Sr-Mg-Zn-In compound SrMg₂Zn₂In₂ in R-3m, neutral missing Zn atom, 49-atom supercell | HSE12s | N(E) within ~0.4 eV of EF: 0.284 states/eV per atom
Mg-Sc-Pd compound Mg₂Sc₃Pd₄ in P-3m1, (10-10) surface, 7.9 Å thin film | HISS (remark: doubtful: it includes the strain energy of another functional's geometry) | surface formation energy: 1.32 J/m2
tin silicide SnSi₉ in I-4, neutral native Sn interstitial, supercell size: 30 atoms, chemical potential limit: Sn-rich | rVV10 (remark: doubtful: it includes the strain energy of another functional's geometry) | E_form: 4.89 eV
potassium hydrogen sulfide in Pmc2₁ | DFT-PBEsol | formation energy: -0.75 eV per atom; vs experiment: KHS (R-3m): formation enthalpy -63.2 kcal/mol, or -0.914 eV/atom (298 K)
tin(II) telluride in Pnma, sheet, 3L | DFT-r2SCAN | calculated E_gap: 0.65 eV; vs experiment: SnTe (ferroelectric distorted rock salt, 1 unit cell thick, Fm-3m): band gap 1.5 eV (few layers, film, 0.63 nm, (001) face, 4.7 K, scanning tunneling spectroscopy)
1T-vanadium diselenide in P-3m1, vanadium-site Al, 1 of 9 replaced | HSE06+D3(BJ) (remark: doubtful: it includes the strain energy of another functional's geometry) | energy of substitution: 0.59 eV
AuAg₂GeSe₄ in I-4, Ag-site Li (site 2 of 2), 1 of 8 replaced | OFR2 | N(E) within ~0.4 eV of EF: 0.508 states/eV per atom
(010) Yb₂OS₂ surface in P2₁/c, 10.0 Å thin film | DFT-r2SCAN (remark: 4f levels left out) | E_vac − E_CBM: 3.30 eV
Cr-Ru compound CrRu₃ in P6₃/mmc, (0001) surface, 8.4 Å thin film | MGGAC | N(E) within ~0.2 eV of EF: 1.061 states/eV per atom
iron iridium oxide Fe₂Ir₂O₇ in Fd-3m | DFT-r2SCAN (remark: not the ground state) | B0: 215 GPa
Pd-Au-Al compound Pd₂Au₆Al in C2/m, (100) surface, 7.0 Å thin film | DFT-PBEsol | work function Φ: 5.06 eV
yttrium aluminum sulfide Y₄AlS₆ in C2 | DFT-r2SCAN | formation energy: -2.02 eV per atom
IrAl3 in P63/mmc, Li substituting for Ir, 25% Li | DFT-r2SCAN | N(E) within ~0.4 eV of EF: 0.249 states/eV per atom
Mg3Ir2ZnSi2 in Cm | DFT-PBEsol | calculated E_gap: 0.00 eV
Sc-Co-Pt-Ga compound ScCoPtGa in F-43m, (110) surface, 8.7 Å thin film | PET-OMat-S (machine-learned potential) | surface formation energy: 1.30 J/m2
GeSi₁₁ in C222, neutral interstitial Li, 24-atom supercell | LAK | calculated largest gap near EF: 1.123 eV | calculated gap between the highest occupied and lowest unoccupied levels: 0.000 eV